DFT results

When TaP (Fm-3m) is calculated with r²SCAN, the polycrystalline longitudinal sound velocity is 5.399 km s⁻¹, the vt (polycrystal) is 2.922 km s⁻¹ and the Debye temperature from elastic constants is 384.8 K.

We ran MACE-MPA-0 (machine-learned potential) on spinel MgCr₂S₄ (cell parameters taken from CdCr₂S₄) (remark: without LO-TO splitting) and found that its highest optical phonon frequency at Γ is 336 1/cm.

We ran PET-OMat-S (machine-learned potential) on Li₄AuCuSb₂ (R3m) (+1% isotropic strain within the (0001) plane) (remark: without LO-TO splitting) and found that its highest optical phonon frequency at Γ is 361 1/cm.

We ran GGA-PBE on RbTaO₃ (Amm2) and found that its calculated band-gap energy is 2.41 eV.

We ran r²SCAN on RbNaSe (F4̄3m) and found that its elastic stiffness c11 is 32.67 GPa, its elastic stiffness c12 is 11.61 GPa and its elastic stiffness c44 is -1.61 GPa.

When tetragonal Cu₂HgI₄ (-1.2% isotropic strain within the (100) plane) is calculated with GGA-PBEsol, the conduction-band effective mass is 0.16 m0.

When tetragonal NbRu is calculated with vdW-DF-C09 (remark: doubtful: the average over energy may be far from the value at the Fermi level itself, and can even change the other way), the DOS within ~0.2 eV of EF is 1.165 states/eV per atom.

We ran GGA-PBE on Fe2Co3PdNi2 (Pmm2) and found that its net magnetization is 1.51 μ_B/atom.

When Ge₈S₃Se₅ (C2/m) (under 1.5 GPa pressure) is calculated with r²SCAN, the distance from germanium to the furthest atom in its first coordination sphere is 2.786 Å and the relative change in volume ΔV/V0 is -2.243 %.

When α-GeTe (R3m) (+1.6% isotropic strain within the (112̄0) plane) is calculated with r²SCAN, the orientationally averaged effective hole mass (harmonic average) is 0.197 m0, the total energy per atom referenced to zero strain is 2.812 meV per atom and the avg. in-plane stress (+ = tension) is 1.073 GPa. Experiment gives GeTe (R3m) a hole mass of 0.3 m_e (2e+20 carriers per cm³, density-of-states).

We ran r2SCANh on β-CuCl (+1.6% axial strain in the [11̄00] direction) and found that its calculated band-gap energy is 1.86 eV. When unstrained CuCl (F-43m) is measured, the band gap is 3.4 eV.

When L10 AuAg (P4/mmm) is calculated with MACE-MPA-0 (machine-learned potential) (remark: without LO-TO splitting), the highest optical phonon frequency at Γ is 138 1/cm.